At the PBEsol level, ordered Ta1.5Nb0.5O5 in No. 6 shows a shortest distance from Nb to its first shell of neighbours of 1.884 Å and a longest distance from Nb to its first shell of neighbours of 2.219 Å. At the TPSS level, Hf2N2O in No. 164 shows a computed band gap of 1.88 eV. According to LDA, MgGeSn2O6 in R3 (remark: doubtful: it includes the strain energy of another functional's geometry) has a formation energy of -1.98 eV/atom. At the MACE-MPA-0 (machine-learned potential) level, Hf5N6Zr in No. 123 shows a lowest optical phonon at the zone centre (negative if imaginary) of 60.89 cm⁻¹. According to PBEsol, Sc2GaAl3N6 in Cm (+2% uniaxial strain along [001]) has an electron effective mass of 0.29 m_e. At the PBEsol level, AlBN2 in No. 156 (+2% biaxial strain parallel to (0001)) shows a hole mass (harmonic mean over directions) of 0.800 m_e, an energy relative to the unstrained cell of 10.59 meV/atom and a mean in-plane stress, positive in tension of 10.17 GPa. At the rigid-ion Morse (force field) level, GeMgO6Sc2 in No. 14 (at p = 10 GPa) shows a volume of 9.9 Å³/atom. At the HSE06 level, InGa2AlAs4 in Cm (+1.5% uniaxial strain along [001], other dimensions held) shows a computed band gap of 1.39 eV. At the PBEsol level, Al2FeMn in No. 123 (ε_[100] = -1%, uniaxial) shows a volume of 12.1 Å³/atom. At the PBE0 level, rutile-type O2Si shows a computed band gap of 8.06 eV. Experimentally, it has an optical gap of 8.75 eV (single crystal, 290 K, optical absorption threshold). At the PBEsol level, BaO3Ti in No. 20 shows a lattice constant a of 5.709 Å, a lattice constant b of 9.850 Å, a lattice constant c of 13.90 Å, a density of 5.944 g/cm³, a mean distance to the nearest neighbour of 2.084 Å and a shortest distance from Ba to its first shell of neighbours of 2.769 Å. When BaO3Ti (perovskite, P4mm) is measured, the density is 6.02 g/cm³. At the TPSS level, MnP-type GePt in No. 62 shows a density of states within about 0.2 eV of the Fermi level of 0.259 states/eV per atom. According to PET-OMAD-S (machine-learned potential), cubic F6Rb2Si has a volume of 16.6 Å³/atom. According to PBEsol, CdNa2O6Se2 in No. 166 has a computed smallest direct gap of 3.971 eV. According to r²SCAN, RuFe2Pd in P4/mmm (at 6 GPa) (remark: doubtful) has a density of states within about 0.4 eV of the Fermi level of 0.705 states/eV per atom and a largest spin moment on one atom of 3.371 μB. According to PBEsol, ScInAl2O6 in R3 has a formation energy of -2.86 eV/atom. At the SevenNet-0+D3(BJ) (machine-learned potential) level, AlIn2O6Sc in No. 8 (-1% biaxial strain parallel to (010)) shows an energy relative to the unstrained cell of 2.006 meV/atom and a mean in-plane stress, positive in tension of -2.709 GPa. According to PET-OMat-S (machine-learned potential), NiS in P63/mmc has a volume of 15.4 Å³/atom. In experiments on NiS (R3m), the volume is 13.96 Å³/atom (diffraction). At the HSE06 level, an atomically thin sheet of Br2Fe (+4% in-plane biaxial strain) shows a largest spin moment on one atom of 3.634 μB. According to PBEsol, hexagonal Gd2O3 in No. 164 has a lattice constant a of 3.705 Å, a lattice constant c of 5.834 Å, a density of 8.677 g/cm³ and a mean distance to the nearest neighbour of 2.299 Å. Experimentally, Gd2O3 (Ia-3) has a density of 7.407 g/cm³ (291 K, pycnometry). According to PET-MAD-S 1.6 (machine-learned potential), ferroelectric LiNbO3 (-1.5% biaxial strain parallel to (0001)) has a lowest optical phonon at the zone centre (negative if imaginary) of 165.1 cm⁻¹. According to PBEsol, ordered In0.5Ga0.25Al0.25P in No. 8 (remark: doubtful) has a static dielectric constant of 12.8. According to HSE06@PBE, ordered Ga1.5Al0.5O3 in No. 146 (+3% biaxial strain parallel to (0001), zero out-of-plane strain) has a computed smallest direct gap of 3.958 eV. When Ga1.5Al0.5O3 (alloy, monoclinic beta, C2/m) is measured, the band gap is 5.15 eV (film, XPS energy loss onset). At the r²SCAN level, Cr2FeSe4 in No. 12 (+1.5% biaxial strain parallel to (010)) shows a volume of 16.3 Å³/atom.